First-principles data

Y3Co6Al2 (Im-3m); PBE; cell volume per atom 16 Å3/atom
HfSTe, 2D sheet, ε_biax = +2% in plane; MS2; calculated band-gap energy 0.2 eV
TiHf2SiO8 (I-4m2); PET-OMat-S (machine-learned potential); incompressibility 208 GPa
TiZrPb2O6 (Pmm2); LDA+U; effective mass of electrons 0.32 mₑ
NbBiCa2O6 (Pmm2); PBEsol; cell parameter a 3.869 angstrom; b-axis lattice constant 7.773 angstrom; lattice parameter c 5.449 angstrom; ρ_calc 4.844 g/cm^3; average nearest-neighbor distance 2.042 angstrom
NbSi6C7 (R3m), +2% biaxial strain in the (0001) plane, other dimensions held; r²SCAN; average DOS within approximately ±0.4 eV of the Fermi level 0.155 states/eV per atom; strain energy 15.01 meV per atom; mean in-plane stress σ∥ (positive = tensile) 10.50 GPa
Na2Ti2Sb2O (I4/mmm), +3.6% biaxial strain in the (110) plane; r²SCAN; average DOS within approximately ±0.2 eV of the Fermi level 0.355 states/eV per atom; electron spin polarization in an energy window around EF 3.34 %; maximum local spin moment 0.370 Bohr magnetons
SnTiSr2O6 (Fm-3m), using the Ba2TiSnO6 cell parameters; PBEsol (remark: without LO-TO splitting); maximum zone-center phonon frequency (no LO-TO splitting) 759 cm⁻¹
L10 PtCo; AM05; net spin moment 1.1 μB per atom [expt.: net moment = 1.2 μB/atom]
PdPtFe2 (P4/mmm); optB88-vdW (remark: doubtful: it includes the strain energy of another functional's geometry); ΔE relative to the Pmmm configuration -1.337 meV per atom
AlNaSi2O6 jadeite, +1.5% (001) biaxial strain; r²SCAN; cell parameter a 9.569 angstrom; b-axis lattice constant 8.684 angstrom; lattice parameter c 5.217 angstrom; ρ_calc 3.266 g/cm^3; average nearest-neighbor distance 1.721 angstrom; shortest Si nearest-neighbour distance 1.603 angstrom [expt.: AlNaSi2O6 (C2/c): a = 9.428, b = 8.565, c = 5.226 Å (single crystal, single-crystal X-ray diffraction, on the paper's own axes); unstrained AlNaSi2O6 (jadeite, C2/c): density = 3.3 g/cm³ (298 K)]
Zr2HfSr3O9 (P4/mmm); mBJ; calculated lowest direct band-gap energy E_dir 4.822 eV